DFT results

We ran PBEsol on the ordered Sn$_{0.5}$Ge$_{0.5}$Se$_{0.5}$Te$_{0.5}$(11$\bar{2}$0) surface [R3m] (8.5 Å film) and found that its calculated direct band gap is 0.820 eV. We ran PBEsol on the GeSi$_4$Sn(010) surface [Imm2] (18.0 Å film, hydrogen-capped) and found that its CBM depth below vacuum is 3.82 eV. When cobalt (Co) [Fm$\bar{3}$m] is calculated with PBE, the density of electronic states g(E) within roughly 0.2 eV on either side of the Fermi level is 1.192 states/eV per atom, the average band velocity magnitude at E$_F$ is 3.674 10⁵ m/s, the spin polarization around the Fermi energy is -74.48 % and the maximum spin magnetic moment on a single atom is 1.642 Bohr magnetons. Measurements on Co (cubic close-packed (fcc), nanocrystalline, Fm-3m) find an ordered moment of 1.8 μB (film, 21.6 nm, for Co, 300 K, SQUID magnetometry). When a (010)-oriented surface of Na$_5$LiC$_6$ (sodium lithium carbide) [Imm2] (6.1 Å film) is calculated with HSE06@PBE, the calculated energy band gap is 4.59 eV. When neutral Zr on the Ta site in ZrTaC$_2$ (zirconium tantalum carbide) [R$\bar{3}$m] (28-atom cell) is calculated with optB86b-vdW, the density of electronic states g(E) within roughly 0.4 eV on either side of the Fermi level is 0.272 states/eV per atom. We ran BLYP on neutral Li at an interstitial site in cubic magnesium silicide (24-atom cell) and found that its calculated largest energy gap near the Fermi level is 0.299 eV and its calculated occupied-unoccupied gap is 0.000 eV. As measured, undoped Mg2Si (Fm-3m) has a band gap of 0.77 eV (extrapolated to 0 K). We ran r2SCAN on N$_4$O$_3$ScSi$_3$Y [Cmm2] (remark: doubtful: it includes the strain energy of another functional's geometry) and found that its enthalpy of formation is -2.29 eV/atom. We ran PBEsol on C$_2$MoSi [P6$_3$mc] and found that its density of electronic states g(E) within roughly 0.4 eV on either side of the Fermi level is 0.461 states/eV per atom. We ran LDA on a neutral Si vacancy (next to 1 Si and 3 Sn) in ordered Sn$_{0.25}$Si$_{0.75}$ [P$\bar{6}$m2] (32-atom cell) and found that its density of electronic states g(E) within roughly 0.4 eV on either side of the Fermi level is 0.190 states/eV per atom. We ran r2SCAN on the intermetallic Au$_3$AgIn(11$\bar{2}$0) surface [P3m1] (9.2 Å film) (remark: doubtful: it includes the strain energy of another functional's geometry) and found that its surface energy is 0.76 J/m². We ran LDA on a two-dimensional crystal of GeSSe [P3m1] (2 layers) and found that its work function φ is 5.99 eV. When a vanadium substitutional on W in a sheet of ordered W$_{0.5}$Mo$_{0.5}$S$_2$ (1 in 6) is calculated with PBE, the work function φ is 5.78 eV. We ran PBEsol on a Co substitutional on Ir in cubic Laves phase Ir$_2$Y (1 in 16) and found that its lattice parameter a is 7.468 angstrom, its average distance from the impurity site to the 6 nearest atoms is 2.577 angstrom and its volume change per atom is -1.112 %. When the monoclinic trinickel tetraselenide(110) surface (3.5 Å film) is calculated with PBE, the surface energy is 0.34 J/m². When the (001) surface of rutile VO2 [P42/mnm] (5.7 Å film) is calculated with rev-vdW-DF2 (remark: doubtful: it includes the strain energy of another functional's geometry), the surface energy is 1.34 J/m². We ran PBE on Hf$_2$P$_2$S [P$\bar{3}$m1] and found that its cell parameter along the c axis is 7.260 angstrom. We ran PBEsol on a Si substitutional on Al (site 1 of 2) in Ta$_3$Mo$_3$Al$_2$C$_4$ (tantalum molybdenum aluminum carbide) [P3m1] (16.7% Si) and found that its density of electronic states g(E) within roughly 0.4 eV on either side of the Fermi level is 0.478 states/eV per atom. We ran r2SCAN on a neutral Sn vacancy (site 1 of 2) in LiO$_6$SbSn$_2$ [R3] (30-atom cell, from the pure elements) (remark: doubtful: it includes the strain energy of another functional's geometry) and found that its E$_{form}$ is 3.34 eV. When the (100) surface of TiVO4 [Cmmm] (6.4 Å film) is calculated with r2SCAN, the maximum spin magnetic moment on a single atom is 1.024 Bohr magnetons. When GaAl$_2$N$_3$ (gallium aluminum nitride) [Cmc2$_1$] is calculated with LDA, the calculated largest energy gap near the Fermi level is 3.195 eV and the calculated occupied-unoccupied gap is 3.195 eV. As measured, GaAl2N3 (alloy, P63mc) has a band gap of 4.87 eV (film, optical transmittance and reflectance). When the hexagonal iron germanide(10$\bar{1}$0) surface (5.7 Å film) is calculated with PBE, the total magnetic moment per atom is 0.94 μB/atom. We ran PBEsol on GeMoSi [I4mm] (remark: without LO-TO splitting) and found that its highest Γ-point phonon frequency is 363 cm-1. We ran PBE on a Zn substitutional on Si in epsilon-cobalt monosilicide (1 in 16) (remark: doubtful: the moment doesn't fit the electron count, so bands are partly filled on this k-mesh) and found that its total spin moment per cell is 1.463 Bohr magnetons and its maximum spin magnetic moment on a single atom is 0.149 Bohr magnetons. When a C substitutional on N (site 5 of 8) in YScIn$_2$N$_4$ (yttrium scandium indium nitride) [Pm] (6.25% C) is calculated with HSE06, the calculated largest energy gap near the Fermi level is 1.268 eV, the calculated occupied-unoccupied gap is 0.000 eV, the total spin moment per cell is 1 Bohr magnetons and the maximum spin magnetic moment on a single atom is 0.282 Bohr magnetons. When a neutral O vacancy (site 3 of 3) in Ta2O5 [Cmmm] (28-atom cell) is calculated with PBEsol, the calculated largest energy gap near the Fermi level is 1.233 eV and the calculated occupied-unoccupied gap is 0.883 eV. When undoped Ta2O5 (phase not stated) is measured, the band gap is 4.0 eV. When a sheet of Hf3SnSe2S6 is calculated with PET-OMat-S (machine-learned potential), the mean 2D Young's modulus is 62.67 N/m. When a neutral native O interstitial in ordered Mg$_{0.5}$Zn$_{0.5}$Al$_2$O$_4$ [F$\bar{4}$3m] (28-atom cell, from the pure elements) is calculated with WC (remark: doubtful: it includes the strain energy of another functional's geometry), the E$_{form}$ is 2.22 eV. We ran PBE on Hg2InGa3Se8 [C2] and found that its direction-averaged hole mass m$_h$ (harmonic mean) is 0.266 m_e. When neutral H at an interstitial site in ordered In$_{0.75}$Ga$_{0.25}$P [P$\bar{4}$3m] (32-atom cell) is calculated with r2SCAN, the displacement d$_{max}$ of the most displaced host atom is 0.576 angstrom. When yttrium orthoaluminate (YAlO$_3$) [R$\bar{3}$c] is calculated with WC, the calculated energy band gap is 5.04 eV. When the ordered Hf$_{0.5}$Zr$_{0.5}$C(11$\bar{2}$0) surface [R$\bar{3}$m] (9.8 Å film) is calculated with PBE, the calculated energy band gap is 0.00 eV. When a (111)-oriented surface of Mn$_3$Ge (manganese germanide) [Pm$\bar{3}$m] (10.4 Å film) is calculated with PBE, the total magnetic moment per atom is 1.35 μB/atom.